Simulation summary

1. trigonal ZnSiN₂ (P3m1), neutral silicon self-interstitial (Siᵢ), 36-atom cell, from the pure elements: DFT (PBE) defect formation energy 3.5 eV
2. CsCl-type ScCd: DFT (PBEsol) volume per atom 21 A^3/atom
3. Hf5C3N2 (R-3m), neutral Hf vacancy (next to 6 N), 30-atom cell, from the pure elements: DFT (r2SCAN) defect formation energy 2.4 eV
4. rhombohedral NiO₈ICl (R3): PBE0 largest local spin magnetic moment μ_spin 1.724 μ_B
5. tetragonal HfO₂(100) surface, 7.1 Å film: DFT (r2SCAN) average distance from each atom to its closest neighbor 2.004 angstrom, height difference between the highest and lowest nuclei in the film 5.618 angstrom, closest atom–atom distance 1.990 angstrom
6. HgTe (F-43m), (110) surface, 4.6 Å film: PW91 VBM depth below vacuum 5.0 eV [experimental value: HgTe (F-43m): ionisation energy = 5.5 eV (photoelectric threshold)]
7. cubic Au₂Pb (Fd3̄m), aluminum incorporated on the lead sublattice (Al_Pb), 1 in 8: PET-MAD-S 1.6 (machine-learned potential) substitution energy 0.8 eV
8. monoclinic BiSbSTe₂ (C2/m): SevenNet-l3i5+D3(BJ) (machine-learned potential) formation energy from the elements -0.2 eV atom⁻¹
9. SnBi (I-4m2), (100) surface, 18.6 Å film: DFT (PBE) computed energy gap 0.0 eV
10. CdAlGaS4 (P2): DFT (PBE) a 5.639 angstrom, unit-cell edge length b 10.30 angstrom, cell length c 5.643 angstrom
11. hexagonal HfMoN₂ (P6̄m2): DFT (PBEsol) min. optical phonon freq. at Γ (imag. as negative) 156.2 cm-1
12. PdSi (P4/nmm), (001) surface, 10.1 Å film: DFT (PBEsol) workfunction 4.1 eV
13. orthorhombic Ti₂WMoSi₄ (Pmm2), neutral silicon vacancy (V_Si) (next to 2 Mo, 6 Si, 2 Ti and 2 W), 32-atom cell, from the pure elements: DFT (PBEsol) defect formation energy 3.0 eV
14. trigonal MgZnO₂ (P3m1), neutral zinc-on-magnesium antisite (Zn_Mg) (site 2 of 2), 32-atom cell: HSE06@PBE computed largest gap near EF 3.362 eV, computed E_gap (HOMO-LUMO) 3.362 eV [experimental value: MgZnO2 (alloy, P63mc): band gap = 4.5 eV (film)]
15. face-centered cubic Co, ruthenium substitutional (Ru_Co), 3.7% Ru: DFT (PBE) a 3.540 angstrom, average bond length at the dopant site (12 nearest neighbors) 2.535 angstrom, change in average atomic volume 1.669 %
16. hcp Ag(0001) surface (P6₃/mmc), 9.5 Å film: DFT (PBE) workfunction 4.5 eV [experimental value: Ag (phase not stated): work function = 4.3 eV (in vacuum)]